hybrid DFT (HSE06) gives the In(Ge) defect in Rh6CaGe3Sb (P-6m2) (site fraction 1/9) a density of states within about 0.4 eV of the Fermi level of 0.273 states/eV per atom.

hybrid DFT (HSE06) predicts that Bi substituting for Se in MgCdSe2 (P-4m2) (1 in 16) (remark: doubtful) has a calculated widest gap near the Fermi level of 0.870 eV.

r²SCAN+SOC predicts that the Se(Te) defect in CdI2-type hafnium ditelluride (site fraction 1/18) has a density of states within about 0.4 eV of the Fermi level of 0.218 states/eV per atom.

PET-MAD-S 1.6 (machine-learned potential) gives the Mo(Ta)⁰ defect in Mo3W4Ta (Pmmm) (32-atom cell, chemical potentials of the pure elements) a formation energy of 0.23 eV.

DFT-PBEsol predicts that a neutral Mn-on-Ru antisite in MnRuIrGe (F-43m) (32-atom cell) (remark: doubtful) has a mean outward shift of the defect site's first shell of neighbours of -0.028 Å and a largest shift of a host atom of 0.038 Å.

DFT (r2SCAN) predicts that the V(Mg)⁰ defect in Co4ScMgB4 (P4/mmm) (supercell size: 40 atoms) has a density of states within about 0.4 eV of the Fermi level of 0.370 states/eV per atom.

hybrid DFT (HSE06) predicts that the (11-20) surface of GaPbIO6 (P312) (7.8 Å film) has a calculated smallest direct gap of 3.543 eV.

DD-r²SCANH predicts that the Fe(Mg) defect in BiMgBaF (P4/nmm) (site fraction 1/8) has a calculated widest gap near the Fermi level of 1.474 eV, a calculated gap between filled and empty levels of 1.474 eV, a net spin moment of the cell of 4 μB and a largest spin moment on one atom of 3.444 μB. As measured, undoped BiMgBaF (LaOAgS-type (1111) tetragonal, P4/nmm) has a band gap of 0.9 eV (powder, diffuse reflectance).

DFT-PBEsol predicts that NiCr4V5 (110) (P4/mmm) (film thickness 6.1 Å) has a density of states within about 0.2 eV of the Fermi level of 1.331 states/eV per atom.

DFT-PBEsol gives the Ga(Mg) defect (site 1 of 4) in AlIn2Mg9 (P4/mmm) (site fraction 1/36) a density of states within about 0.4 eV of the Fermi level of 0.401 states/eV per atom.

DFT-PBEsol gives a neutral O vacancy (site 1 of 4) in CoP2O7 (C2) (30-atom cell, from the pure elements) (remark: doubtful) a formation energy of 1.70 eV.

hybrid DFT (HSE06) predicts that Ga2Zr2La (100) (I4/mmm) (film thickness 6.4 Å) has a work function of 3.28 eV.

hybrid DFT (HSE06) predicts that ZrMoCr2C2 (P4mm) has a volume of 11.6 Å³/atom.

DFT-PBEsol predicts that NaSO2 (001) (P2/c) (film thickness 5.8 Å) has an ionization potential of 4.41 eV.

TM gives the Cd(Mg) defect (site 2 of 2) in ScMg4Se5 (I4/mmm) (site fraction 1/20) (remark: doubtful: it includes the strain energy of another functional's geometry) a substitution energy of 1.59 eV.

N12 predicts that MoGeSi (Fmm2) has a density of states within about 0.4 eV of the Fermi level of 0.179 states/eV per atom.

AM05 gives the B(C) defect (6-fold site) in CsC (Pnma) (site fraction 1/16) a net spin moment of the cell of 1 μB and a largest spin moment on one atom of 0.455 μB.

hybrid DFT (HSE06) gives a (100)-oriented slab of In3Zn2 (thickness: approx. 11 Å) a work function of 4.12 eV.

DFT-PBEsol gives the (10-10) surface of Cs3ClBr2 (P-3m1) (4.3 Å film) an electron affinity of 1.52 eV.

WC predicts that the Au(Sn)⁰ defect in SnCuAu2Te4 (I-42m) (32-atom cell, chemical potentials of the pure elements) (remark: doubtful: it includes the strain energy of another functional's geometry) has a formation energy of 1.18 eV.

DFT (r2SCAN) predicts that the Ni(Ti)⁰ defect in NiTi2 (I4/mcm) (nickel-rich, 24 atoms/cell) has a formation energy of -0.65 eV.

DFT-PBEsol predicts that the Cr(Cu) defect in delafossite CuLaO2 (R-3m) (site fraction 1/8) (remark: doubtful: differences from other cells or methods may come from unequal k-meshes, smearings or other settings) has a largest spin moment on one atom of 3.239 μB.

DFT (r2SCAN) predicts that a (11-20) film of Pt2NiAg (about 8 Å thick, with Zn for the outermost Ag) has a calculated band gap of 0.00 eV.

DFT-PBEsol predicts that Fe4NbHf5 (101) (P4/mmm) (film thickness 12.2 Å) has a mean distance to the nearest neighbour of 2.613 Å, a distance between the film's outermost nuclei of 11.47 Å and a shortest distance between two atoms of 2.436 Å.